Within rVV10, Hg$_3$S$_2$Te (space group C2) (+2.4% biaxial strain in the (100) plane) is found to have a volume of 28.7 Å³/atom.
Ba2SiN2Cl2 (space group C2/m) (at 2 GPa) was studied in DFT (PBE), where its volume equals 25.7 Å³/atom.
the indium gallium aluminum nitride In$_5$GaAlN$_7$ (space group R3m) (+2.4% biaxial strain in the (0001) plane) was studied in GFN1-xTB (tight binding), where its volume equals 16.4 Å³/atom.
WReS$_2$Se$_2$ (space group P3m1) was studied in optB88-vdW, where its density of states within about 0.2 eV of the Fermi level equals 0.616 states/eV per atom.
Sc3Ge2Cl (space group P-3m1) was studied in DFT (PBEsol), where its volume equals 20.2 Å³/atom.
Within WC, NbW$_3$Mo$_2$ intermetallic (space group Amm2) (+1.5% uniaxial strain along [010]) is found to have a computed band gap of 0.00 eV.
Within DFT (PBEsol), VMoS2 (space group P-3m1) is found to have a density of states within about 0.2 eV of the Fermi level of 0.744 states/eV per atom and a mean Fermi velocity of 4.398 10⁵ m/s.
Within DFT (PBE), GeSc$_2$SeTe$_3$ (space group Imm2) is found to have a computed band gap of 0.17 eV.
Within rev-vdW-DF2, Sc$_2$Ge$_2$Te$_5$ (space group P$\bar{3}$m1) is found to have a volume of 28.5 Å³/atom.
Within rigid-ion Morse (force field), cubic perovskite strontium titanate (+4.5% biaxial strain in the (001) plane) is found to have an energy relative to the unstrained cell of 34.15 meV/atom and a mean in-plane stress, positive in tension of 9.382 GPa.
the tin zirconium niobium oxide Sn$_2$ZrNbO$_6$ (space group Pmm2) (on the lattice of Ge2ZrNbO6) was studied in optB88-vdW, where its computed band gap equals 0.00 eV.
Within DFT (r2SCAN), ordered Ba$_{0.5}$Sr$_{0.5}$In$_3$ (space group Fm$\bar{3}$m) is found to have a formation energy of -0.36 eV/atom.
yttrium tantalate (space group P$\bar{4}$m2) was studied in SevenNet-l3i5 (machine-learned potential), where its volume equals 11.6 Å³/atom. In the lab, YTaO4 (P2/c) shows a volume of 12.25 Å³/atom (diffraction).
rock-salt InN (space group Fm-3m) (on the lattice of ScN) was studied in DFT (PBE), where its shear modulus (Hill average) equals 136.7 GPa, its Young's modulus (Hill average) equals 352.3 GPa, its elastic constant C11 equals 465.7 GPa, its elastic constant C12 equals 183.3 GPa and its elastic constant C44 equals 133.9 GPa.
HfTaB2 (space group P4/mmm) (on the lattice of HfTaC2) was studied in MACE-MPA-0 (machine-learned potential) (remark: without LO-TO splitting), where its highest zone-center phonon equals 671 cm-1.
A free-standing 2D crystal of niobium tin telluride NbSnTe$_4$ was studied in WC (remark: doubtful), where its work function equals 5.01 eV.
Within DFT (PBEsol), the ruthenium platinum nickel silicide RuPt$_3$Ni$_4$Si$_8$ (space group Pm) is found to have a density of states within about 0.4 eV of the Fermi level of 0.296 states/eV per atom.
cubic perovskite cesium cadmium fluoride (+2.4% shear strain between [001] and [110]) was studied in SevenNet-0 (machine-learned potential), where its energy relative to the unstrained cell equals 0.688 meV/atom and its shear stress equals 0.482 GPa.
Within DFT (r2SCAN), the cadmium indium scandium oxide CdInScO$_4$ (space group R3m) (remark: doubtful: it includes the strain energy of another functional's geometry) is found to have a formation energy of -2.32 eV/atom.
the tantalum vanadium oxide TaVO$_5$ (space group P2/m) (at 15 GPa) was studied in DFT-LDA, where its volume equals 10.8 Å³/atom. As measured, TaVO5 (Pnma) at ambient pressure has a volume of 16.19 Å³/atom (diffraction).
InGa2Sb2As (space group Cm) was studied in PET-MAD-S 1.6 (machine-learned potential), where its volume equals 28.6 Å³/atom.
YAl$_2$BN$_4$ (space group Cm) (at 6 GPa) was studied in DFT (PBEsol), where its lattice constant a equals 10.90 Å, its lattice constant b equals 2.939 Å, its lattice constant c equals 4.727 Å, its density equals 4.611 g/cm³ and its mean distance to the nearest neighbour equals 1.792 Å.
Within PBE0@PBE, a sheet of SnPt2S2Te3Se (+2.4% uniaxial strain along a shortest lattice vector) is found to have a computed band gap of 2.35 eV.
Within DFT (r2SCAN), antiperovskite Sc3BIn (space group Pm-3m) is found to have a Poisson's ratio (Hill average) of 0.207, a longitudinal speed of sound in a polycrystal of 6.231 km/s, a transverse speed of sound in a polycrystal of 3.788 km/s and an elastic Debye temperature of 454.6 K.
the lanthanum ruthenium aluminum oxide La$_2$RuAlO$_6$ (space group I4/m) was studied in DFT (PBEsol), where its magnetic moment equals 0.10 μB/atom.
BaPbZrNbO$_6$ (space group P4/nmm) was studied in DFT (PBEsol), where its density equals 7.466 g/cm³, its mean distance to the nearest neighbour equals 2.197 Å, its lattice constant a equals 5.813 Å and its lattice constant c equals 8.222 Å.
Within DFT (r2SCAN), the yttrium nickel oxide Y$_4$Ni$_3$O$_{10}$ (space group I4/mmm) is found to have a magnetic moment of 0.23 μB/atom.
ordered PbHf$_{0.5}$Ti$_{0.5}$O$_3$ (space group P4/mmm) was studied in MACE-MPA-0 (machine-learned potential), where its formation energy equals -2.56 eV/atom.
Within SevenNet-l3i5 (machine-learned potential), Cu$_3$Si$_4$O$_{12}$ (space group Im$\bar{3}$) is found to have a volume of 8.5 Å³/atom.
Within PBE+U, a sheet of CrOI (remark: not the ground state) is found to have a largest spin moment on one atom of 3.103 μB.
Within MACE-MPA-0 (machine-learned potential), the chromium cobalt germanide Cr$_3$Co$_3$Ge$_2$ (space group P$\bar{6}$m2) is found to have a bulk modulus of 171 GPa.
MnFe$_2$Ni$_3$ intermetallic (space group P4/mmm) was studied in DFT (PBEsol), where its magnetic moment equals 1.29 μB/atom.